Computed values

Q: What does LDA give for N_C in Si4CGe3 (#121) (1 out of 8)?
A: The calculated ε(lowest unoccupied) − ε(highest occupied) is 0.000 eV.

Q: What does r2SCAN+rVV10 give for an atomically thin sheet of titanium manganese sulfide (TiMnS4) (#10) (1L)?
A: The largest local spin magnetic moment μ_spin is 3.039 Bohr magnetons.

Q: What does r2SCAN+rVV10 give for Ag_Pd (next to 4 Hf and 8 Pd) in Hf-Pd-Al compound HfPd6Al (#123) (1 out of 24) (remark: doubtful)?
A: The density of states within about 0.4 eV of the Fermi energy is 0.355 states/eV per atom.

Task: estimate the HSE06 result for the (010) facet of Tl5Cl3Br2 (#12) (6.6-Å-thick slab).
Answer: calculated minimum direct band gap 3.640 eV

Q: What does LDA give for HgCu2GeSe2Te2 (#42)?
A: The density of states within about 0.4 eV of the Fermi energy is 0.184 states/eV per atom.

Q: What does r2SCAN give for silver chloride (AgCl) (#160)?
A: The average volume per atom is 26.7 Å³ per atom.
Measurements on AgCl (Fm-3m) find a volume of 21.33 Å³/atom (diffraction).

Task: estimate the r2SCAN result for the (11-20) facet of indium gallium telluride (InGaTe) (#156) (6.2-Å-thick slab).
Answer: WF 3.77 eV

Q: What does HISS give for the (100) facet of Al2Ga3P3Sb2 (#44) (8.1-Å-thick slab)?
A: The calculated band gap is 1.87 eV.